Computed values

When cubic InMgZn in F-43m, No. 216 is calculated with r²SCAN, the atomic volume is 21.6 Å³/atom. We ran MACE-MPA-0 (machine-learned potential) on hexagonal LiO$_2$Sc in P6$_3$/mmc, No. 194 and found that its atomic volume is 12.8 Å³/atom. When monoclinic As$_2$Mg in P2$_1$/m, No. 11 is calculated with PET-OMat-S (machine-learned potential), the atomic volume is 22.7 Å³/atom. We ran r²SCAN-L on orthorhombic Cd$_2$Mg$_2$STe$_3$ in Pmm2, No. 25 and found that its atomic volume is 31.4 Å³/atom. When orthorhombic distrontium stannate (Sr$_2$SnO$_4$) in Cmce, No. 64 (-1% equibiaxial strain in (100)) is calculated with HSE06, the atomic volume is 14.6 Å³/atom. When alpha-Al$_4$C$_4$Si (+2% strain applied along the [1-100] axis) is calculated with PBE0, the atomic volume is 11.3 Å³/atom. Experiment gives unstrained Al4C4Si (P63mc) a volume of 11.20 Å³/atom (298 K, diffraction). We ran PBEsol on monoclinic Ga$_2$MgSe$_2$Te$_2$ in C2, No. 5 (+1% equibiaxial strain in (100)) and found that its atomic volume is 28.5 Å³/atom. We ran optB86b-vdW on hexagonal silver(I) cyanide (AgCN) in P6mm, No. 183 (remark: doubtful: it relaxed to a cell whose proportions differ from the given one's by over 8%) and found that its atomic volume is 17.2 Å³/atom. We ran PBEsol on hexagonal RbS$_2$Sc in P6$_3$/mmc, No. 194 and found that its atomic volume is 23.4 Å³/atom. As measured, RbS2Sc (R-3m) has a volume of 23.98 Å³/atom (293 K, diffraction). When tetragonal Al$_4$Cr$_5$Si in P4/mmm, No. 123 is calculated with r²SCAN, the atomic volume is 13.5 Å³/atom. We ran HSE06 on rhombohedral As$_2$In$_5$NP$_2$ in R3m, No. 160 (P = 4 GPa) and found that its atomic volume is 23.4 Å³/atom. When tetragonal Al$_2$AsBP$_2$ in I-4m2, No. 119 (-2.4% equibiaxial strain in (001)) is calculated with PET-OMat-S (machine-learned potential), the atomic volume is 17.8 Å³/atom. When trigonal Au$_2$CuPt$_3$ in P-3m1, No. 164 (-0.5% strain applied along the [1-100] axis) is calculated with PBEsol, the atomic volume is 15.1 Å³/atom. When trigonal BaCa in P-3m1, No. 164 is calculated with r²SCAN, the atomic volume is 53.1 Å³/atom. When TaPd2 in Cmcm is calculated with r²SCAN, the atomic volume is 15.8 Å³/atom. Experimentally, TaPd2 (Immm) has a volume of 15.36 Å³/atom (diffraction). We ran PBEsol on tetragonal As$_3$In$_5$N$_2$ in I-4m2, No. 119 and found that its atomic volume is 22.2 Å³/atom.